compound	space group	case	experiment	theory	remark	result
Cu₆InMg	#187	-	-	LDA	-	volume 13 Å³ per atom
HfPd₅	#65	on the lattice of VPd5	-	r²SCAN	-	density of states within about 0.2 eV of the Fermi level 0.383 states/eV per atom
AlBaMg	#139	+1% uniaxial strain along [110]	-	GGA-PBEsol	-	volume 31 Å³ per atom
F₈MgNbO₂V	#8	-	-	LDA+U	doubtful	hole mass (harmonic mean over directions) 7.090 m_e
InRh₂Ta	#225	-	-	GGA-PBEsol	without LO-TO splitting	highest zone-center phonon frequency 185 cm⁻¹
CoNi2Ag	R-3m	-	-	GGA-PBEsol	-	net magnetic moment 0.7 μB per atom
ordered Ga₀.₅In₀.₅N	#31	on the lattice of ScInN2	Ga0.5In0.5N (alloy, wurtzite, P63mc): band gap = 1.75 eV (film, 295 K, optical absorption)	HSE	-	calculated smallest direct gap 0.857 eV
CV₂	#164	-	-	HSE	without LO-TO splitting	highest zone-center phonon frequency 704 cm⁻¹
hexagonal cadmium monosulfide	-	-	-	r²SCAN	-	lowest optical phonon at the zone centre (negative if imaginary) 42.29 cm⁻¹
CsIn₂KO₂	#8	-	-	r²SCAN	-	density 4.636 g/cm³; mean distance to the nearest neighbour 2.439 Å; lattice constant a 13.99 Å; lattice constant b 3.569 Å; lattice constant c 6.459 Å; β of the conventional cell 105.6 °
BeCdGeOS₃	#1	-	-	HSE	-	calculated band gap 3.0 eV
As₄BeMgSi₂	#82	-	-	r²SCAN	-	elastic Debye temperature 404.6 K
Au₃PS₄	#31	-	-	HSE	without LO-TO splitting	highest zone-center phonon frequency 560 cm⁻¹
Li₂MgSe₄Ti	#82	-	-	SevenNet-l3i5 (machine-learned potential)	-	bulk modulus 29 GPa
Hg₃Se₂Sn₂Te₃	#160	-	-	GGA-PBEsol	-	density of states within about 0.2 eV of the Fermi level 0.323 states/eV per atom
ilmenite-type magnesium titanium trioxide	-	-	refractive index = 2.19 (geikielite (hexagonal), mean index)	r2SCAN+D3(BJ)	-	mean electronic relative permittivity 4.385; long-wavelength refractive index (mean over directions) 2.094; birefringence (extraordinary less ordinary index) -0.272
As₂Mg₂Sr	#139	-	-	LDA	-	hole mass (harmonic mean over directions) 0.419 m_e; median energy of the optical transitions 3.273 eV
CaLiScIn	F-43m	-	-	optB88-vdW	-	lowest optical phonon at the zone centre (negative if imaginary) 128.0 cm⁻¹
Al₂Au₂SSe₂Te	#5	-	-	MS0	-	mean electron effective mass 0.23 electron masses
InSn	Fddd	-	InSn (phase not stated): band gap = 0 eV (a metal, no gap)	WC	-	calculated band gap 0.0 eV
ordered Ga₂Te₁.₅Se₁.₅	#1	-	-	PET-OMat-S (machine-learned potential)	-	transverse speed of sound in a polycrystal 1.813 km/s; elastic Debye temperature 191.8 K
w-boron monoarsenide	-	+1% biaxial strain in the (10-10) plane	unstrained BAs (zinc blende, F-43m): highest zone-centre phonon = 698 cm⁻¹ (single crystal, 294 K, Raman spectroscopy)	r²SCAN	without LO-TO splitting	highest zone-center phonon frequency 694 cm⁻¹
molybdic anhydride (MoO₃)	#9	-	-	HISS	-	lowest optical phonon at the zone centre (negative if imaginary) 25.09 cm⁻¹
lithium indium ditelluride (LiInTe₂)	#164	at 6 GPa	LiInTe2 (tetragonal, I-42d) at ambient pressure: band gap = 1.5 eV (direct)	HSE	-	calculated band gap 0.7 eV
Co₂InPdSb	#156	-	-	MACE-MPA-0 (machine-learned potential)	-	shear modulus (Hill average) 47.53 GPa; Young's modulus (Hill average) 125.8 GPa; elastic constant C11 192.6 GPa; elastic constant C12 119.3 GPa; elastic constant C13 66.48 GPa; elastic constant C33 186.0 GPa
InPt₂Sc₃	#123	-	-	GGA-PBEsol	-	formation energy -1.0 eV per atom
ordered BaSe₀.₅Te₀.₅	#166	-	-	HSEsol	-	calculated smallest direct gap 2.596 eV
K2Li2Cd2Se3S	C2	on the lattice of Rb2Li2Cd2Se3S	-	GGA-PBEsol	without LO-TO splitting	highest zone-center phonon frequency 341 cm⁻¹
Bi₂GaInS₂	#8	-	-	BEEF-vdW	-	formation energy -0.4 eV per atom
PbSSeSn	#160	-	-	CHGNet 0.3.0 (machine-learned potential)	-	lowest optical phonon at the zone centre (negative if imaginary) 16.37 cm⁻¹
Au₂Cu₂In₂PdPt	#21	-	-	r²SCAN	-	formation energy -0.3 eV per atom
Sc₂Se₂Te	#71	on the lattice of Y2Se2Te	-	DD-r2SCANH	-	calculated band gap 2.2 eV